First-principles data

Calculations on the (100) surface of Na2ZnSiSe4 (I-4) (6.7 Å film) with r2SCAN yield an electron affinity χ of 3.14 eV. With PBE0, we obtain for monoclinic Cd8 S6 Se1 Te1 (Pm) an absorption edge at α = 10 μm⁻¹ of 3.604 eV, a reflectance (589 nm) of 17.48 %, a refractive index at 589 nm of 2.435, a k (589 nm) of 0.062, a refractive index at 193 nm of 2.708 and a k (193 nm) of 1.182. With PBEsol, we obtain for Sb incorporated on the Si sublattice (Sb_Si) (6-fold site) in benitoite-type BaSi4O9 (1/8 substitution) a substitutional energy of 5.49 eV. Calculations on orthorhombic Ba1 Bi1 Cd1 P1 Sr1(110) surface (Cmc21) (slab thickness = 13.3 Å) with PBEsol yield a VBM depth below vacuum of 2.74 eV. With PBEsol, we obtain for ZrAuCu4 (F-43m) a ΔHf of -0.30 eV per atom. Calculations on Nb incorporated on the Zr sublattice (Nb_Zr) (site 1 of 2) in hexagonal C2 Ga1 Zn1 Zr4 (P-6m2) (1/16 substitution) with MS-B86bl (remark: doubtful: it includes the strain energy of another functional's geometry) yield a substitutional energy of 0.19 eV. With r2SCAN, we obtain for Hf substituting for Zr in ZrWN2 (P-6m2) (1 in 8) (remark: doubtful) a mean density of states in a window of roughly ±0.4 eV centred on EF of 0.365 states/eV per atom. With PBEsol, we obtain for Na incorporated on the W sublattice (Na_W) in orthorhombic P2 W1 (Cmc21) (1/12 substitution) a substitutional energy of 3.17 eV. In experiments on bulk Br2 Cl4 Rb2 Zr1 (alloy, Fm-3m), the optical gap is 3.78 eV (optical band gap). With HSE12, we obtain for tetragonal Br2 Cl4 Rb2 Zr1(101) surface (I4/m) (slab thickness = 11.9 Å) a theoretical VBM–CBM gap of 4.98 eV. With PBEsol, we obtain for the (11-20) surface of WAlN2 (P3m1) (4.5 Å film) (remark: doubtful: the gap is so narrow that the bands may be crossed or inverted) a theoretical direct band gap of 0.177 eV. With r²SCAN+SOC, we obtain for Ga substituting for In in ScRhCoIn (F-43m) (1 in 8) a mean density of states in a window of roughly ±0.4 eV centred on EF of 0.385 states/eV per atom. Calculations on Br incorporated on the Cl sublattice (Br_Cl) (next to 2 Cd) in monoclinic Cd1 Cl4 K2 (C2/m) (1/16 substitution) with r²SCAN-L yield a theoretical max. energy gap near EF of 3.891 eV and a theoretical occupied-unoccupied gap of 3.891 eV.